HSE03 gives Mg2SiTe4 (space group I-42m) a computed widest band gap in the vicinity of the Fermi level of 2.201 eV and a computed E_LUMO − E_HOMO of 2.201 eV. PBEsol+SOC predicts that the (100) surface of FePt4 (space group I4/m) (6.1 Å film) has a net spin moment of 0.82 μB per atom. optB88-vdW gives a substitutional W impurity at the Cr site in tetragonal CrN (chromium nitride) (space group I4/m) (1 in 12) an electronic DOS in a window of about ±0.4 eV centered on the Fermi energy of 0.717 states/eV per atom. r2SCAN gives a neutral Hf-on-Zr antisite (site 2 of 3) in triclinic Hf4Zr3C2N5 (space group P1) (42-atom cell, from the pure elements) a defect formation energy of -0.04 eV. r2SCAN gives cubic CdO (cadmium oxide) (space group Pm-3n) an optical absorption threshold at 10 per micron of 2.135 eV, a reflectance (589 nm) of 13.07 %, a refractive index at a wavelength of 589 nm of 1.995, an imaginary refractive index (589 nm) of 0.458, a refractive index at a wavelength of 193 nm of 1.635 and an imaginary refractive index (193 nm) of 0.521. In experiments on CdO (Fm-3m), the refractive index is 2.49 (at 671 nm, lithium light). PBEsol predicts that orthorhombic InGaNAs (space group Pmc2_1) has an elastic-constant Debye temperature TD of 327.5 K. r2SCAN gives Mg2HgZnS4 (space group I-42m) a ΔEf of -1.13 eV/atom. MS0 predicts that a neutral Fe vacancy in K2FeGeTe4 (space group I-42m) (32-atom cell) has a total spin magnetic moment of the cell of 14 μB and a largest local magnetic moment (spin contribution) of 3.622 μB. HSE06 predicts that a substitutional Mn impurity at the Ni site in hexagonal Mg2Sc3Ni3 (space group P6_3/mcm) (1 in 12) has a ΔE_sub of 1.48 eV. rVV10 predicts that Cu4In2Al2S6TeSe (space group P1) (remark: doubtful: it includes the strain energy of another functional's geometry) has a ΔEf of -0.64 eV/atom. HSE06 gives tetragonal TaNbSn (100) (space group I4mm) (3.5 Å film) (remark: doubtful) an electronic DOS in a window of about ±0.2 eV centered on the Fermi energy of 0.413 states/eV per atom. HSE06 gives orthorhombic BaPd5Ga2 (100) (space group Immm) (9.9 Å film) an electronic DOS in a window of about ±0.2 eV centered on the Fermi energy of 0.246 states/eV per atom.